## Ba3ZrSn2O9 [P4/mmm]
GGA-PBE results
average volume per atom: 15 Å^3/atom

## SrSi2 [R-3m]
GGA-PBEsol results
N(E) within ~0.2 eV of EF: 0.228 states/eV per atom
average Fermi velocity: 4.456 10⁵ m/s
GH: 43.05 GPa
aggregate Young's modulus Y (VRH): 104.3 GPa
C11: 119.6 GPa
C12: 38.04 GPa

## Sr2OS [R-3m]
MACE-MPA-0 (machine-learned potential) results
average volume per atom: 22 Å^3/atom

## TaNbSe5 [Cm], ε_[001] = -3%, uniaxial
GGA-PBE results
average volume per atom: 31 Å^3/atom

## vaesite (NiS2), biaxial ε∥ = -1%, (001) plane
PET-MAD-S 1.6 (machine-learned potential) results
average volume per atom: 15 Å^3/atom
experiment: unstrained NiS2 (Pa-3): volume 15.24 Å³/atom (135 K, diffraction)

## Pt2Pd2GeSi3 [Pm], +2% biaxial strain in the (001) plane
PET-OMAD-S (machine-learned potential) results
average volume per atom: 15 Å^3/atom

## LaYAl2O6 [R32], ε_[0001] = -0.8%, uniaxial
MACE-MPA-0+D3(BJ) (machine-learned potential) results
energy relative to the unstrained structure: 0.742 meV/atom
uniaxial stress (+ tensile, − compressive): -2.839 GPa

## GaSe, freestanding sheet
r2SCAN meta-GGA results
EA: 3.6 eV

## B1 InN, at the lattice parameters of HfN
GGA-PBEsol results
GH: 140.8 GPa
aggregate Young's modulus Y (VRH): 362.9 GPa
C11: 482.2 GPa
C12: 187.8 GPa
C44: 136.7 GPa

## ZnSiO3 [C2/m], ε_[010] = -2.25%, uniaxial
GLLB-SC results
calculated direct band gap: 5.123 eV

## Pt3B [Pnma]
GGA-PBEsol results
average volume per atom: 13 Å^3/atom

## Zr6TiTe2 [P-62m]
SevenNet-0 (machine-learned potential) results
lowest Γ-point phonon frequency excluding acoustic modes (imaginary reported as negative): 64.81 cm-1

## RuCo3Si8 [Cmmm], at 10 GPa
GGA-PBE results
average volume per atom: 13 Å^3/atom

## beta-MnO2 [P42/mnm], -1.5% biaxial strain in the (001) plane, other dimensions held
LDA+U results
total magnetic moment per atom: 0.0 μB per atom

## Cu2AuAg [Pmm2]
PBE+D3 results
N(E) within ~0.2 eV of EF: 0.284 states/eV per atom

## CuFeH4 [Cmmm]
GGA-PBEsol results
formation energy from the elements: 0.2 eV per atom

## WN [P63/mmc]
optB88-vdW results
average volume per atom: 10 Å^3/atom
experiment: WN (P-6m2): volume 10.23 Å³/atom (diffraction)

## AgBiCl4, freestanding sheet
PET-OMat-S (machine-learned potential) results
remark: without LO-TO splitting
top zone-centre optical mode: 234 cm-1

## Ag2TaNbO6 [R-3]
GGA-PBE results
average volume per atom: 12 Å^3/atom

## ordered AlAs0.25Sb0.75 [R3m], biaxial ε∥ = +2%, (0001) plane
GGA-PBE results
remark: doubtful: the gap is so narrow that the bands may be inverted
direction-averaged hole mass mh (harmonic mean): 0.502 m_e

## ordered Mg0.5Zn0.5O [P3m1]
WC results
calculated band gap: 1.6 eV
experiment: Mg0.5Zn0.5O (alloy): band gap 4.5 eV (film, metastable solid solution)

## InGa5As6 [P3m1]
vdW-DF results
average volume per atom: 27 Å^3/atom

## YSc2Al3N6 [C2/m]
r2SCAN meta-GGA results
average electron effective mass: 0.38 m_e

## AgGaAsCl [I2_12_12_1]
MACE-MPA-0 (machine-learned potential) results
remark: without LO-TO splitting
top zone-centre optical mode: 260 cm-1

## MgCl2 [P6_3/mmc]
GW (G0W0@PBE) results
calculated band gap: 6.4 eV
experiment: MgCl2 (R-3m): band gap 7.5 eV (estimated from Cl K X-ray emission and absorption spectra)

## MgHgZn2Te4 [P-4m2]
PBE+D3(BJ) results
average electron effective mass: 0.08 m_e

## Cu2GaAlO4 [P-3m1]
GW (G0W0@PBEsol) results
calculated band gap: 2.6 eV
experiment: CuAl0.5Ga0.5O2 (alloy, R-3m): band gap 2.84 eV (optical absorption)

## NaTiSSe [Pmm2], +3% biaxial strain in the (001) plane
r2SCAN meta-GGA results
total magnetic moment per atom: 0.2 μB per atom

## Pd5InAs [P4/mmm]
LAK results
calculated band gap: 0.0 eV

## ordered Sn0.5Ge0.5S [P4/mmm]
MACE-MPA-0 (machine-learned potential) results
remark: without LO-TO splitting
top zone-centre optical mode: 143 cm-1

## IrPtAl2 [P4/mmm]
SevenNet-0 (machine-learned potential) results
remark: without LO-TO splitting
top zone-centre optical mode: 388 cm-1

## ordered W0.5Mo0.5Se2, freestanding sheet, isotropic in-plane strain of +2%
r2SCAN meta-GGA results
energy relative to the unstrained structure: 11.11 meV/atom
mean normal membrane stress (tension positive): 2.780 N/m